With HSE06@PBE, we obtain for rock-salt CsF a calculated lowest direct bandgap of 7.689 eV.
With PBEsol+D3(BJ), we obtain for ZnSnO2 (space group P21/m) a formation energy per atom of -1.29 eV per atom.
With DFT (PBE), we obtain for BaPbTi2O6 (space group Amm2) (+1.5% biaxial strain in the (001) plane, other dimensions held) a directionally averaged hole effective mass (harmonic mean) of 1.481 m0, a strain energy of 5.960 meV per atom and a mean in-plane stress σ_∥ (positive = tensile) of 4.688 GPa.
Calculations on RuSi2 (space group Fm-3m) (on the lattice of NiSi2) with DFT (LDA) yield an average nearest-neighbor distance ⟨d_NN⟩ of 2.319 angstrom and a mean Ru-site bond distance (CN = 8) of 2.319 angstrom.
Calculations on VHfSiO6 (space group P3m1) (at a pressure of 10 GPa) with DFT (LDA) yield a V/N of 8.6 Å³ per atom.
With PBE0, we obtain for cubic TiSrO3 (biaxially strained by -0.75% in the (111) plane) a calculated lowest direct bandgap of 4.417 eV. As measured, unstrained TiSrO3 (cubic perovskite, Pm-3m) has a smallest direct gap of 3.75 eV.
Calculations on Ir2PtNiSi4 (space group Pm) with DFT (PBEsol) yield a V/N of 13.9 Å³ per atom.
Calculations on a two-dimensional crystal of WSSe with GLLB-SC yield an effective mass of electrons of 0.30 m0.
Calculations on PrCd3 (space group R-3m) (biaxially strained by -1% in the (0001) plane) with DFT (PBE) yield an a-axis lattice constant of 5.157 angstrom, a lattice constant c of 12.89 angstrom, a density of 8.021 g/cm3, an average nearest-neighbor distance ⟨d_NN⟩ of 3.162 angstrom, a shortest Cd–neighbor distance in the first coordination shell of 3.159 angstrom and a distance from cadmium to the furthest atom in its first coordination sphere of 3.244 angstrom.
With DFT (PBE), we obtain for ordered HgS0.5Te0.5 (space group P3m1) a density of 7.289 g/cm3, an average nearest-neighbor distance ⟨d_NN⟩ of 2.670 angstrom, an a-axis lattice constant of 4.476 angstrom, a lattice constant c of 7.363 angstrom and a mean Hg-site bond distance (CN = 4) of 2.753 angstrom.
With rigid-ion Morse (force field), we obtain for ZnO (space group P42/mnm) (remark: without LO-TO splitting) a maximum zone-center phonon frequency (no LO-TO splitting) of 723 cm-1. Experimentally, ZnO (P63mc) has a highest zone-centre phonon of 552 cm⁻¹ (the silent B1 mode, at 10 K, by inelastic neutron scattering, on a single crystal).
With DFT (PBEsol), we obtain for Ni3CoSi8 (space group P4/mmm) (biaxially strained by +2% in the (001) plane) a density of states within about 0.4 eV of the Fermi energy of 0.221 states/eV per atom.
With DFT (PBE), we obtain for BiTl3F6 (space group Fm-3m) (at a pressure of 1 GPa) a V/N of 22.9 Å³ per atom.
Calculations on Nb2TaC3 (space group Cm) with DFT (PBEsol) yield a V/N of 11.0 Å³ per atom.
Calculations on Pt2SbAs (space group P-6m2) with DFT (PBEsol) (remark: doubtful: the average over energy may be far from the value at the Fermi level itself, and can even change the other way) yield a density of states within about 0.2 eV of the Fermi energy of 0.479 states/eV per atom.
With rev-vdW-DF2, we obtain for MnCl2 (space group C2/m) an a-axis lattice constant of 6.307 angstrom, a lattice parameter b of 3.648 angstrom, a lattice constant c of 5.774 angstrom, a density of 3.146 g/cm3, an average nearest-neighbor distance ⟨d_NN⟩ of 2.522 angstrom and a lattice angle β of the conventional cell of 90.18 °. In the lab, MnCl2 (scacchite, R-3m) shows a density of 2.977 g/cm³ (given as specific gravity).
Calculations on NbZrC2 (space group R-3m) (uniaxially strained by -0.75% along [0001]) with DFT (PBE) yield a V/N of 12.0 Å³ per atom.
With PET-OMat-S+D3(BJ) (machine-learned potential), we obtain for wurtzite GaN (space group P63mc) (uniaxially strained by +0.5% along [11-20]) a strain energy of 0.278 meV per atom and an axial stress under uniaxial loading (tensile positive) of 1.511 GPa.
Calculations on InCuO2 (space group R-3m) (at a pressure of 20 GPa) with DFT (PBE) (remark: doubtful) yield a density of states within about 0.2 eV of the Fermi energy of 0.260 states/eV per atom.
Calculations on ZrO2 (space group Pca21) with DFT (PBEsol) yield a relative energy vs. the P21/c polymorph of 17.37 meV per atom.
With r2SCAN+rVV10, we obtain for NiV2S4 (space group C2/m) a density of states within about 0.2 eV of the Fermi energy of 0.665 states/eV per atom.
Calculations on Al2GaN3 (space group Cm) with DFT (PBEsol) yield a density of 4.261 g/cm3, an average nearest-neighbor distance ⟨d_NN⟩ of 1.899 angstrom, an a-axis lattice constant of 11.48 angstrom, a lattice parameter b of 3.136 angstrom, a lattice constant c of 7.419 angstrom and a lattice angle β of the conventional cell of 104.8 °.
Calculations on Fe4Co (space group Fmmm) (+1% biaxial strain in the (001) plane) with SevenNet-0 (machine-learned potential) (remark: doubtful: it relaxed to a cell whose proportions differ from the given one's by over 8%) yield a V/N of 10.9 Å³ per atom.
Calculations on GaInAsSb (space group Pmm2) with DFT (r2SCAN) yield a V/N of 28.7 Å³ per atom.
Calculations on La2WMoN6 (space group Pmm2) (-2.4% uniaxial strain along [010]) with DFT (PBE) yield a density of states within about 0.2 eV of the Fermi energy of 0.085 states/eV per atom, a strain energy of 3.680 meV per atom and an axial stress under uniaxial loading (tensile positive) of -3.457 GPa.
With DFT (PBEsol), we obtain for Cr3Te4 (space group C2/m) a net magnetic moment μ of 1.43 μ_B/atom. When Cr3Te4 (C2/m) is measured, the saturation moment per atom is 0.986 μB (monoclinic).
Calculations on a two-dimensional crystal of NbO2 with MACE-MPA-0 (machine-learned potential) yield a formation energy per atom of -2.36 eV per atom.
With GW (G0W0 from PBE), we obtain for YLaO3 (space group P3m1) (+1.5% [0001] uniaxial strain, lateral dimensions fixed) a calculated bandgap of 5.70 eV.
With PET-OMAD-S (machine-learned potential), we obtain for Sc2YLaO6 (space group Cm) (uniaxially strained by +1.5% along [100]) a V/N of 13.2 Å³ per atom.
With rigid-ion Morse (force field), we obtain for ordered Mg0.5Zn0.5O (space group P4/mmm) (biaxially strained by +1% in the (001) plane) a V/N of 9.4 Å³ per atom.
Calculations on RuTa4S8 (space group P-3m1) ((0001) biaxial strain, ε_∥ = +3%, ε_⊥ = 0) with revPBE yield a density of states within about 0.4 eV of the Fermi energy of 0.473 states/eV per atom.
Calculations on Al2CoRu (space group I4/mmm) with revPBE yield a density of states within about 0.2 eV of the Fermi energy of 0.503 states/eV per atom.